crystal  symmetry  case  functional  remark  result  expt.
ThScAs2  P4/mmm  -  GGA-PBEsol  -  cell volume per atom 23.9 Å^3/atom  -
intermetallic Zr$_{2}$Ta$_{3}$  R$\bar{3}$m  -  EAM (force field)  -  cell volume per atom 19.8 Å^3/atom  -
NbHfCN  R3m  (11$\bar{2}$0) surface, 7.9 Å film  r2SCAN+rVV10  doubtful  N(E) within ~0.2 eV of E$_{F}$ 0.375 states/eV per atom  -
ordered Mg$_{0.75}$Zn$_{0.25}$O  C2/m  neutral Zn vacancy, 32-atom cell  GGA-PBEsol  -  calculated largest spacing between adjacent energy levels near the Fermi level 3.582 eV; calculated ε(lowest unoccupied) − ε(highest occupied) 0.000 eV  -
gamma-aluminum hydride  -  (010) surface, 11.0 Å film  PBEsol+D3(BJ)  -  ionization energy 6.13 eV  -
ordered PbS$_{0.5}$Te$_{0.5}$  R$\bar{3}$m  (11$\bar{2}$0) surface, 8.9 Å film  HSEsol  -  calculated band-gap energy 1.68 eV  -
Sn$_{2}$HfSSe$_{5}$  Cm  free-standing 2D crystal, 2 layers  HSE06@PBE  doubtful  ionization energy 6.38 eV  -
Ba$_{2}$GeSe$_{2}$Te$_{2}$  P2$_{1}$/m  Bi-for-Te substitution (site 2 of 2), 1 in 8  GGA-PBEsol  -  lattice parameter along the a axis 7.349 Å; b lattice parameter 7.159 Å; cell length c 9.259 Å; mean dopant–nearest-neighbour distance 2.682 Å; atomic volume change ΔΩ/Ω$_{0}$ 0.274 %  -
WSe2  P63/mmc  under -4.5% of biaxial strain in the (0001) plane  PBE+D3(BJ)  -  lattice parameter along the a axis 3.133 Å; cell length c 13.03 Å  unstrained WSe2 (2H hexagonal, P63/mmc): a = 3.282, c = 12.96 Å (quoted from earlier work)
barium platinum silicide (BaPtSi$_{3}$)  I4mm  (100) surface, 8.8 Å film  AM05  -  N(E) within ~0.2 eV of E$_{F}$ 0.411 states/eV per atom  -
palladium nickel germanide (PdNiGe$_{2}$)  Pmn2$_{1}$  (100) surface, 5.3 Å film  PBE+rVV10L  doubtful: it includes the strain energy of another functional's geometry  surface energy γ 1.39 J m⁻²  -
barium zirconium tin oxide (Ba$_{2}$ZrSnO$_{6}$)  P4/mmm  neutral interstitial F atom, 30-atom cell  HSE06@PBE  -  calculated largest spacing between adjacent energy levels near the Fermi level 3.097 eV; calculated ε(lowest unoccupied) − ε(highest occupied) 3.097 eV; cell spin magnetic moment 1 μB; maximum local spin moment 0.326 μB  undoped BaZr0.5Sn0.5O3 (alloy, Pm-3m): band gap 4.2 eV (UV-vis diffuse reflectance at room temperature)